{"compound": "LaIr3Zn2", "space_group": "P6/mmm", "method": "BEEF-vdW", "volume per atom [Å^3/atom]": 18.0}
{"compound": "VNi", "space_group": "Pm-3m", "method": "DFT-LDA", "magnetization M [Bohr magnetons per atom]": 0.00}
{"compound": "CrB-type manganese monoboride", "method": "DFT (PBEsol)", "theoretical energy gap [eV]": 0.00, "expt.": "MnB (Pnma): band gap 0 eV (a metal, no gap)"}
{"compound": "Sr2WO5", "space_group": "C2/c", "method": "PET-OMAD-S (machine-learned potential)", "bulk modulus B_0 [GPa]": 88}
{"compound": "Zn6STe5", "space_group": "C222", "method": "HSE06 hybrid DFT", "theoretical energy gap [eV]": 2.16}
{"compound": "Ru7Pd", "space_group": "Im-3m", "method": "HSEsol", "volume per atom [Å^3/atom]": 13.5}
{"compound": "monoclinic yttrium oxide", "system": "uniaxially strained by +2.25% along [100]", "method": "HSE06+BSE", "binding energy E_bind of the lowest momentum-direct exciton [eV]": 0.601, "refractive index n at 589 nm with electron-hole interaction": 2.074, "expt.": "unstrained Y2O3 (B-type, C2/m): refractive index 1.97 (at 589 nm, only one index listed)"}
{"compound": "Mg4Zn2S4TeSe", "space_group": "Cm", "system": "[001]–[010] shear strain: +3%", "method": "r2SCAN meta-GGA", "theoretical minimum direct band gap [eV]": 3.101}
{"compound": "trigonal barium disilicide", "space_group": "P-3m1", "method": "PET-OMAD-S (machine-learned potential)", "remark": "without LO-TO splitting", "highest Γ-point phonon frequency [cm⁻¹]": 413, "expt.": "BaSi2 (orthorhombic, Pnma): highest zone-centre phonon 486 cm⁻¹ (film, Raman microscopy)"}
{"compound": "MgBeZnSe3", "space_group": "P3m1", "method": "DFT (PBEsol)", "bulk modulus B_0 [GPa]": 61}
{"compound": "lanthanum(III) selenide", "space_group": "R-3c", "method": "r2SCAN+SOC", "formation enthalpy [eV/atom]": -2.28, "expt.": "La2Se3 (I-43d): formation enthalpy -933.5 kJ/mol"}
{"compound": "ScTlSnBr6", "space_group": "P312", "system": "uniaxially strained by +1.5% along [1-100]", "method": "r2SCAN meta-GGA", "lattice parameter a [angstrom]": 7.422, "lattice parameter c [angstrom]": 6.951, "density ρ [g cm⁻³]": 4.299, "average nearest-neighbor distance [angstrom]": 2.771, "shortest Sc nearest-neighbour distance [angstrom]": 2.662, "distance from Sc to its farthest first-shell neighbor [angstrom]": 2.670}
{"compound": "Cd2SSe", "space_group": "I-42d", "method": "DFT (PBEsol)", "volume per atom [Å^3/atom]": 26.3}
{"compound": "Rb2KTeH", "space_group": "P4/mmm", "system": "+1% uniaxial strain along [100]", "method": "r2SCAN+D3(BJ)-ATM", "lowest zone-centre optic mode frequency (negative when imaginary) [cm⁻¹]": 42.98, "mean electronic dielectric constant ε_∞": 3.588, "n_∞ (orientational average)": 1.894}
{"compound": "Mg4IrCu", "space_group": "I422", "method": "LAK", "average DOS within approximately ±0.2 eV of the Fermi level [states/eV per atom]": 0.199}
{"compound": "SrHfCu4Al2", "space_group": "P-6m2", "method": "r2SCAN meta-GGA", "electrical resistivity at 300 K [μΩ·cm]": 26.1}
{"compound": "Ti2N2O", "space_group": "Cmc21", "method": "PET-OMAD-S (machine-learned potential)", "bulk modulus B_0 [GPa]": 101}
{"compound": "Ti2AlC", "space_group": "R-3m", "method": "r2SCAN meta-GGA", "volume per atom [Å^3/atom]": 13.9}
{"compound": "W3Zn2CdGe6", "space_group": "Fmmm", "method": "r2SCAN meta-GGA", "volume per atom [Å^3/atom]": 16.0}
{"compound": "Tl2Ga2AlAs5", "space_group": "R3m", "method": "DFT (PBEsol)", "volume per atom [Å^3/atom]": 25.6}
{"compound": "TaNb2SiC4", "space_group": "P3m1", "method": "r2SCAN meta-GGA", "lowest zone-centre optic mode frequency (negative when imaginary) [cm⁻¹]": 72.21}
{"compound": "aluminum antimonide", "space_group": "P63/mmc", "method": "rMS-RPBEl", "average DOS within approximately ±0.2 eV of the Fermi level [states/eV per atom]": 0.361, "average v_F [10⁵ m/s]": 8.115}
{"compound": "MgHg5S3Se3", "space_group": "P3m1", "method": "HSE06 hybrid DFT", "volume per atom [Å^3/atom]": 27.1}
{"compound": "AgAuCl4", "space_group": "C2/c", "system": "+2% biaxial strain in the (001) plane", "method": "HSE06+D3(BJ)", "theoretical energy gap [eV]": 2.01}